cotunnite (PbCl2) (Pnma, No. 62), ε_biax = +1.5% in the (010) plane by GGA-PBE -> theoretical lowest direct band-gap energy E_dir 3.861 eV; vs experimental value: unstrained PbCl2 (orthorhombic, Pnma): band gap = 4.88 eV (298 K)
orthorhombic MgSiO3 (Imm2, No. 44), starting from the monoclinic Cm structure by MS2 -> cell volume per atom 8.6 Å3/atom; vs experimental value: MgSiO3 (Pbca): volume = 10.39 Å³/atom (diffraction)
In2Al3Sb2As3 (R3m) by MACE-MPA-0 (machine-learned potential) -> single-crystal elastic constant C44 19.72 GPa, polycrystalline Poisson's ratio ν (Hill average) 0.315, empirically estimated Vickers hardness 3.392 GPa, isotropic aggregate VP 4.253 km s⁻¹, transverse sound velocity vt of the polycrystalline aggregate 2.208 km s⁻¹, elastic Debye temperature θD 242.1 K
monoclinic ordered Sn0.25Ge0.25Si0.5O2 (C2, No. 5), ε_biax = -2% in the (010) plane by GGA-PBE -> cell volume per atom 15.7 Å3/atom
Ge5Si9 (R3m), +1.5% biaxial strain in the (10-10) plane by GFN1-xTB (tight binding) -> theoretical bandgap 0.16 eV
trigonal MnLi2N2 (P-3m1, No. 164), +0.75% [1-100] uniaxial strain by optB86b-vdW+U -> maximum local spin moment 3.305 μ_B
marcasite FeS2 (Pnnm) by PBE0 -> theoretical bandgap 2.76 eV
trigonal ordered AlAs0.5Sb0.5 (P3m1, No. 156) by PBE+D3(BJ) (remark: without LO-TO splitting) -> top zone-centre optical mode 360 1/cm
rhombohedral AlTa3ZrC5 (R3m, No. 160), -2.25% [0001] uniaxial strain by MACE-MPA-0 (machine-learned potential) -> cell volume per atom 11.2 Å3/atom
cubic TiAlSnLaO6 (F-43m, No. 216), +2% [111] uniaxial strain by SCAN -> E_strained − E_unstrained -19.75 meV per atom, stress along the uniaxial loading direction (positive for tension) 1.840 GPa
monoclinic Ga2Sc8YLaN12 (C2/m, No. 12) by r²SCAN -> average nearest-neighbor distance at the 6-coordinate La site 2.391 angstrom
Ruddlesden-Popper Ba2ZrO4 (I4/mmm) by TASK -> theoretical bandgap 4.24 eV
rhombohedral ordered Cd0.5Zn0.5Se0.5Te0.5 (R3m, No. 160) by rSCAN -> theoretical lowest direct band-gap energy E_dir 1.071 eV
orthorhombic ordered Mg0.5Zn0.5Se (Imma, No. 74) by AM05 -> cell volume per atom 19.4 Å3/atom
cubic FePt3 (Pm-3m, No. 221), lattice fixed to that of Ni3Fe by GGA-PBE -> magnetic moment per atom 0.82 μ_B/atom; vs experimental value: unstrained FePt3 (disordered, Fm-3m): saturation moment per atom = 1 μB (disordered by plastic deformation, 24.9 at.% Fe)
cubic ordered InP0.25As0.75 (P-43m, No. 215), +1.6% [111] uniaxial strain by DFT-LDA -> cell volume per atom 27.4 Å3/atom
hexagonal Al3PdNiY (P63/mmc, No. 194) by PET-OMat-S (machine-learned potential) -> B0 111 GPa
monoclinic InCo2Sb (P21, No. 4) by MACE-MPA-0 (machine-learned potential) -> ΔHf 0.13 eV atom⁻¹
tetragonal NbFeBa2O6 (P4/mmm, No. 123), ε_biax = -0.8% in the (110) plane by GGA-PBEsol -> magnetic moment per atom 0.38 μ_B/atom
ordered W0.5Mo0.5O3, ultrathin sheet, -2% equibiaxial in-plane strain by GGA-PBE (remark: doubtful) -> electron affinity (EA) 8.51 eV
trigonal Cd2BaP2 (P-3m1, No. 164) by RPBE+D3 (remark: doubtful: it includes the strain energy of another functional's geometry) -> ΔHf -0.57 eV atom⁻¹
CaTiAsBr (Pmm2) by HSEsol -> magnetic moment per atom 0.49 μ_B/atom
cubic CoSbS (P213, No. 198), -1% [001] uniaxial strain by PET-OMAD-S (machine-learned potential) -> cell volume per atom 15.8 Å3/atom; vs experimental value: unstrained CoSbS (Pmn21): volume = 17.15 Å³/atom (diffraction)
Ga4Te3Se (P3m1), +2.25% biaxial strain in the (0001) plane, other dimensions held by HSE06@PBE (remark: doubtful: the step to a band edge, which was taken from another method's bands, may not hold here) -> theoretical bandgap 0.21 eV
rhombohedral PdFe3Li3O8 (R-3m, No. 166), ε_biax = -1.6% in the (0001) plane by r²SCAN -> out-of-plane strain ε⊥ for the (0001) orientation 1.032 %
trigonal Sn2GeSe3 (P-3m1, No. 164) by GGA-PBEsol -> ΔHf -0.37 eV atom⁻¹
NbNiAl2 (I-4m2) by r²SCAN -> cell volume per atom 14.6 Å3/atom
CoPd (Pm-3m) by EAM (force field) -> E − E(P-6m2) 17.87 meV per atom
monoclinic ordered Sn0.5Si0.5O2 (P21, No. 4), ε_biax = -1.5% in the (010) plane by GGA-PBEsol -> cell volume per atom 14.3 Å3/atom
InScMn2O6 (P-3m1), -2.4% biaxial strain in the (0001) plane by GGA-PBEsol -> out-of-plane strain ε⊥ for the (0001) orientation 2.313 %
orthorhombic MnMgKF6 (Imma, No. 74) by PBE+U -> cell volume per atom 15.5 Å3/atom
orthorhombic Ta2HfC3 (Immm, No. 71), ε_biax = -1.5% in the (001) plane by LDA+SOC -> N(E) within ~0.2 eV of EF 0.277 states/eV per atom